Simulation summary

According to PBEsol, manganese replacing cobalt (Mn(Co)) in Al6Co (I4/mmm) (1 out of 5) has an a-axis lattice constant of 2.795 Å, a cell parameter along the c axis of 26.65 Å, a ⟨dNN⟩ (dopant site, 8-fold coordination) of 2.452 Å and a volume change per atom of 0.658 %.

At the MACE-MPA-0 (machine-learned potential) level, the (11-20) face of InO4ScZn (R3m) (8.5 Å thick) shows a specific surface energy of 1.00 J m-2.

At the RPBE level, a neutral tin monovacancy (V(Sn)) (site 1 of 5) in Ge6SiSn5 (P3m1) (36-site supercell, all Δμ = 0 relative to the elemental phases) (remark: doubtful: it includes the strain energy of another functional's geometry) shows a formation enthalpy of 0.98 eV.

At the r²SCAN level, Ca2HfO6Sn (I4/m) shows a computed Eg of 4.95 eV.

According to r²SCAN, a 2D form of Al4Ga2S3Se3 has an IP of 6.24 eV.

According to r²SCAN+rVV10, Nb2CN (C2/m) has a density of states within about 0.4 eV of the Fermi energy of 0.354 states/eV per atom.

According to PBE, BCT-OZn has a V/N of 13.0 Å^3/atom. When OZn (P63mc) is measured, the volume is 11.90 Å³/atom (293 K, diffraction).

According to PBE, the (001) face of fcc Pd (7.9 Å thick) has a workfunction of 5.08 eV. In experiments on Pd (fcc, Fm-3m), the work function is 4.97 eV (photoelectric).

At the revTPSS level, delafossite CuO2Sc (R-3m) shows a computed largest Eg near the Fermi energy of 2.282 eV and a computed E_gap (HOMO-LUMO) of 2.282 eV. When CuO2Sc (R-3m) is measured, the optical gap is 3.88 eV (3-layer polytype, powder, UV-vis absorption spectra).

At the PBEsol level, Al2AsN (P-4m2) shows a V/N of 15.6 Å^3/atom.

At the PBE level, ordered Ga0.5Al0.375In0.125Sb (P3m1) shows a computed Eg of 0.00 eV.

At the PBE+D3(BJ) level, 1T-S2Sn shows an enthalpy of formation of -0.55 eV atom⁻¹. Experimentally, it has a formation enthalpy of -40 kcal/mol, or -0.578 eV/atom (berndtite).

At the PBE0@PBE level, the (10-10) surface of Al2GaB3N3P3 (P31m) (14.3 Å film) shows a computed direct band gap of 2.800 eV.

At the PBEsol level, the (11-20) face of Mg3P2 (P-3m1) (6.2 Å thick) shows a mean nearest-neighbour distance of 2.551 Å, a vertical distance between the film's topmost and bottommost nuclei of 4.380 Å and a min. internuclear distance of 2.504 Å.

At the PBE level, the (10-11) face of AlGaO3 (R-3) (16.3 Å thick) shows a mean nearest-neighbour distance of 1.861 Å, a vertical distance between the film's topmost and bottommost nuclei of 16.07 Å and a min. internuclear distance of 1.758 Å.

According to PBE, the (11-20) surface of Li2ZnSi3 (P3m1) (4.1 Å film) has an IP of 3.74 eV.